DFT results

CaAu6Zn6 (P6/mmm), neutral Au-on-Zn antisite, 39-atom cell, from the pure elements by DFT (PBEsol) -> formation energy 0.19 eV
MgTl2SiTe3Se (Cm) by TASK -> calculated band gap 1.65 eV
Tb2Ni2Sn (P4/mbm) by HSE06 hybrid DFT -> density of states within about 0.2 eV of the Fermi level 0.441 states/eV per atom, spin polarisation near the Fermi level 25.16 %, largest spin moment on one atom 6.071 μB
cubic antiperovskite Ca3GeO by BEEF-vdW -> longitudinal speed of sound in a polycrystal 6.063 km/s, transverse speed of sound in a polycrystal 3.861 km/s, elastic Debye temperature 453.8 K
PtPdIn (C2/m), (010) surface, 4.1 Å film by BLYP -> calculated band gap 0.00 eV
Ti3InAl2 (P4/mmm), niobium replacing titanium (next to 8 Al and 4 Ti), 1 in 12 by DFT (PBEsol) -> density of states within about 0.4 eV of the Fermi level 0.822 states/eV per atom
Ru2B3 (P63/mmc), Na substituting for Ru, 1 in 16 by r2SCAN meta-GGA -> lattice constant a 2.910 Å, lattice constant c 12.89 Å, mean distance from the doped site to its 7 nearest neighbours 2.319 Å, change in volume per atom 1.034 %
SnZn3S4 (P-43m) by DFT (PBEsol) -> highest zone-centre vibration of the computed cell 287.2 cm⁻¹
GeSi3C3Sn (P1), phosphorus replacing carbon (site 6 of 6), 1 in 12 by r²SCAN+SOC (remark: doubtful: it includes the strain energy of another functional's geometry) -> substitution energy 0.11 eV
Hf2Au8Zn (Immm), (001) slab, 19.0 Å film by r2SCAN meta-GGA -> surface energy 1.45 J/m²
V2SnO6 (P-31m), (11-20) slab, 9.7 Å film by PBEsol+DMFT -> largest lasting moment of a d shell in the paramagnet 0.738 μB, largest instantaneous moment of a d shell 1.609 μB
Sr2Ag2In (C2/c), (010) slab, 9.1 Å film by mBEEF (remark: doubtful: it includes the strain energy of another functional's geometry) -> surface energy 0.66 J/m²
CrPS4 (C2/m) by r²SCAN+rVV10 -> lattice constant a 10.88 Å, lattice constant b 7.269 Å, lattice constant c 6.152 Å, density 2.886 g/cm³, mean distance to the nearest neighbour 2.104 Å, β of the conventional cell 92.09 °; vs lab value: a = 10.857, b = 7.248, c = 6.142 Å (powder X-ray diffraction, on the paper's own axes); CrPS4 (C2): density = 2.88 g/cm³ (directly measured density)
Rh2In9 (P21/c), platinum replacing rhodium, 1 in 8 by DFT (PBEsol) -> density of states within about 0.4 eV of the Fermi level 0.349 states/eV per atom
Hf2CSi (P63/mmc), (11-20) slab, 8.1 Å film by HISS -> calculated band gap 0.00 eV
BaP3 (P21/c), strontium replacing barium, 1 in 8 by optB88-vdW (remark: doubtful: it includes the strain energy of another functional's geometry) -> substitution energy 0.32 eV
Cd2Zn4S5Se (Pm) by HSE06 hybrid DFT -> calculated widest gap near the Fermi level 2.557 eV, calculated gap between filled and empty levels 2.557 eV
FeCoSb4 (P2/m), (110) surface, 8.4 Å film by HSEsol -> calculated band gap 0.00 eV
Al2SiSe (I-42d) by HSE06 hybrid DFT -> bulk modulus 66 GPa
Hf5Ru4Ni (P4/mmm), (110) slab, 4.5 Å film by HSE06 hybrid DFT -> work function 4.07 eV
TaW (P-1) by DFT-LDA -> calculated band gap 0.00 eV
Tl2AlF5 (Cmcm), mercury replacing thallium, 1 in 8 by HSE06 hybrid DFT -> calculated widest gap near the Fermi level 2.241 eV, calculated gap between filled and empty levels 1.597 eV, net spin moment of the cell 1 μB, largest spin moment on one atom 0.428 μB
C15 NbCo2 (Fd-3m), chromium replacing cobalt, 1 in 16 by r2SCAN meta-GGA -> density of states within about 0.4 eV of the Fermi level 1.366 states/eV per atom
YFe2Ge2 (I4/mmm), (100) slab, 5.9 Å film by HISS -> calculated band gap 0.00 eV; vs lab value: bulk YFe2Ge2 (I4/mmm): band gap = 0 eV (a metal, no gap)